Computed values

RbMgCuSe2 (space group Cmme) was studied in PBEsol, where its calculated smallest direct gap equals 2.090 eV.

K₂LiInBr₂Cl₄ (space group P1) was studied in vdW-DF3-opt1, where its calculated smallest direct gap equals 3.123 eV.

Sr2Ta2O7 (space group Cmcm) (at 20 GPa) was studied in HISS+SOC, where its calculated smallest direct gap equals 4.635 eV. Experiment gives Sr2Ta2O7 (Cmcm) at ambient pressure a band gap of 4.5 eV.

Within GW (G₀W₀@r2SCAN), InGaAl4N6 (space group P3m1) is found to have a calculated smallest direct gap of 2.749 eV.

ordered In₀.₇₅Al₀.₂₅N (space group Cm) was studied in TASK, where its calculated smallest direct gap equals 0.816 eV.

Na₂MgSiTe₄ (space group I4̄2m) was studied in HSE06, where its calculated smallest direct gap equals 1.503 eV and its mh* (harmonic average over directions) equals 0.631 m_e.

MgCN₂ (space group R3̄m) (uniaxially strained by -1.6% along [112̄0]) was studied in sX-LDA, where its calculated smallest direct gap equals 5.188 eV.

In₂S₃ (space group C2/m) was studied in CAM-B3LYP+SOC, where its calculated smallest direct gap equals 4.378 eV. When In2S3 (β, tetragonal, spinel type, I41/amd) is measured, the smallest direct gap is 2.03 eV.

As₄O₅ (space group P2₁/m) was studied in LDA, where its calculated smallest direct gap equals 2.007 eV.

Within rVV10, AsF₄ (space group P1) (at 6 GPa) is found to have a calculated smallest direct gap of 4.541 eV.

BaB2HfO6 (space group R-3) (+2% uniaxial strain along [11-20]) was studied in r2SCAN, where its calculated smallest direct gap equals 5.234 eV.

Ga₂AlN₃ (space group P3m1) was studied in QSGW, where its calculated smallest direct gap equals 4.534 eV. In experiments on Ga2AlN3 (alloy, P63mc), the band gap is 4.09 eV (film, photoluminescence peak).

Mg2Cd3S5 (space group R3m) (at 1 GPa) was studied in HSE06, where its calculated smallest direct gap equals 2.761 eV.

Within WC+SOC, LiHfRhGe (space group F4̄3m) is found to have a calculated smallest direct gap of 1.930 eV.

alpha-NaCoO₂ was studied in PBEsol+U, where its calculated smallest direct gap equals 2.400 eV.

Within evGW@r2SCAN, ScInAl2N4 (space group C2/m) (+1.6% biaxial strain in the (100) plane) is found to have a calculated smallest direct gap of 3.968 eV.

Ag₂InBSe₄ (space group I4̄) was studied in DD-r2SCANH, where its calculated smallest direct gap equals 1.768 eV.

CaBi₂O₄ (space group R3̄m) was studied in vdW-DF3-opt2, where its calculated smallest direct gap equals 2.559 eV.

Within HISS, KTaN₂ (space group I4̄2d) is found to have a calculated smallest direct gap of 4.234 eV. Experiment gives KTaN2 (Pbca) a band gap of 2.5 eV (powder, diffuse reflectance).

Within r2SCAN+D3(BJ)-ATM, Sr₂Au₂MgO₂Se₂ (space group I4/mmm) is found to have a calculated smallest direct gap of 0.487 eV.

Sb₂S₅ (space group C2/c) was studied in r2SCAN0, where its calculated smallest direct gap equals 1.966 eV.

Within r2SCAN, Pb₅CdS₅Se (space group P3m1) is found to have a calculated smallest direct gap of 0.806 eV.

Within HSE06, scheelite-type LuVO4 (space group I41/a) (-1.2% biaxial strain in the (110) plane) is found to have a calculated smallest direct gap of 4.105 eV. In experiments on LuVO4 (I41/amd), the optical gap is 3.76 eV (at an unstated temperature, by optical absorption, on a single crystal).

cubic BaF2 (space group Fm-3m) (-0.8% biaxial strain in the (110) plane) was studied in DD-PBE0, where its calculated smallest direct gap equals 11.52 eV. When unstrained BaF2 (Fm-3m) is measured, the smallest direct gap is 11.0 eV (far-UV reflectance).

Within evGW0@r2SCAN, La₂Hf₂O₇ (space group C2/m) is found to have a calculated smallest direct gap of 6.118 eV.

Within HSE06, ordered In₀.₅Al₀.₅P₀.₂₅Sb₀.₇₅ (space group R3m) (using the In₂Ga₂PSb₃ cell parameters) is found to have a calculated smallest direct gap of 0.348 eV.

Li₂NaInCl₆ (space group R3) was studied in GW (G₀W₀@HSE06), where its calculated smallest direct gap equals 6.871 eV.

Within HSE06, Ca2ScAgO4 (space group P4/mmm) is found to have a calculated smallest direct gap of 3.450 eV.

In₃Ga₃As₄P₂ (space group P3m1) was studied in HSE06, where its calculated smallest direct gap equals 0.736 eV.

LiGeP (space group R3m) was studied in HSE06, where its calculated smallest direct gap equals 2.059 eV.

Within HSE06, NaGeSb (space group P6₃mc) is found to have a calculated smallest direct gap of 0.983 eV and a mh* (harmonic average over directions) of 0.305 m_e.

RuTeSe (space group Pmn2₁) was studied in evGW@r2SCAN, where its calculated smallest direct gap equals 1.242 eV.